An atomically thin sheet of VTe2 was studied in PBEsol (remark: doubtful), where its net moment equals 0.2 μB per atom.
TiTaCo2Al8 [Imm2, No. 44] (+3% biaxial strain in the (001) plane, other dimensions held) was studied in PBEsol, where its net moment equals 0.1 μB per atom.
Na2Mn3VO8 [R-3m] (at 4 GPa) was studied in PBEsol, where its net moment equals 0.7 μB per atom.
Within PW91, B2 VFe is found to have a net moment of 0.4 μB per atom. Measurements on it find a net moment of 0.41 μB/atom (roughly).
PtNi5 [Cmmm] (spins ferromagnetic) was studied in TPSS, where its net moment equals 0.6 μB per atom.
Pt3Ni4 [Cm, No. 8] (spins ferromagnetic) was studied in r²SCAN, where its net moment equals 0.6 μB per atom.
Within PBE+U, BaCoInF7 [C2/c, No. 15] is found to have a net moment of 0.0 μB per atom.
MnAlF5 [Cmcm, No. 63] was studied in r²SCAN, where its net moment equals 0.0 μB per atom.
CrNbCSi [R3m, No. 160] was studied in WC, where its net moment equals 0.1 μB per atom.
Within r²SCAN+rVV10, NiO [R-3m, No. 166] is found to have a net moment of 0.0 μB per atom.
ScBiFe2O6 [R3, No. 146] was studied in RPBE, where its net moment equals 0.0 μB per atom.
Within r²SCAN, Ba4Co2Sb2O9 [Fmmm] is found to have a net moment of 0.3 μB per atom.
Within PBE, Li4RuIrO6 [C2] (+2.4% biaxial strain in the (010) plane, other dimensions held) is found to have a net moment of 0.2 μB per atom.
Cr2Si [P-3m1, No. 164] was studied in PBEsol (remark: doubtful), where its net moment equals 0.6 μB per atom.
Within revPBE, FeMn2CSn [P4/mmm, No. 123] is found to have a net moment of 0.8 μB per atom.
Within PBE, PtCo3Si4 [P4mm] is found to have a net moment of 0.1 μB per atom.
RhCo [R-3m] (+1.6% uniaxial strain along [0001], other dimensions held) was studied in PBEsol, where its net moment equals 1.1 μB per atom.
Within PBE, CoCu2 [P-3m1, No. 164] (on the lattice of PtCu2) is found to have a net moment of 0.6 μB per atom.
Within PBEsol, FePd [P6_3/mmc, No. 194] (+2% biaxial strain in the (0001) plane, other dimensions held) is found to have a net moment of 1.6 μB per atom. Experimentally, unstrained Fe0.5Pd0.5 (alloy, Fm-3m) has a saturation moment per atom of 1.586 μB.
Within LDA, SbMnSe3 [C2/m, No. 12] is found to have a net moment of 0.0 μB per atom.
Ta2NbCrV2C4 [Pm, No. 6] was studied in WC, where its net moment equals 0.0 μB per atom.
Within LDA, SrMn2As2 [P-3m1, No. 164] (-1% biaxial strain in the (0001) plane) (remark: not the ground state) is found to have a net moment of 0.8 μB per atom.
Hf2NbTiO8 [P-42m, No. 111] (-0.8% uniaxial strain along [001]) was studied in PBE, where its net moment equals 0.1 μB per atom.
K6FeBi5 [Pmmn, No. 59] was studied in PBE, where its net moment equals 0.2 μB per atom.
NiAs-type CrSb (spins ferromagnetic) was studied in PBEsol, where its net moment equals 1.4 μB per atom.
MnPTe3 [C2, No. 5] was studied in r²SCAN0, where its net moment equals 0.0 μB per atom.
Within LDA (VWN), VO2F [P4/mmm, No. 123] (on the lattice of NbO2F) is found to have a net moment of 0.0 μB per atom.
CoRu [Pm-3m, No. 221] was studied in PBE, where its net moment equals 0.9 μB per atom.
Within PBE, MnSe [P6_3/mmc, No. 194] (remark: not the ground state) is found to have a net moment of 2.1 μB per atom.
CuFe7C2 [P4/mmm, No. 123] (-1.5% biaxial strain in the (001) plane, other dimensions held) was studied in PBE, where its net moment equals 1.3 μB per atom.
ZnCr2O4 [I41/amd] (+1.5% biaxial strain in the (001) plane) was studied in LDA, where its net moment equals 0.0 μB per atom.
Within RPBE, VMoN2 [P4/mmm, No. 123] is found to have a net moment of 0.2 μB per atom.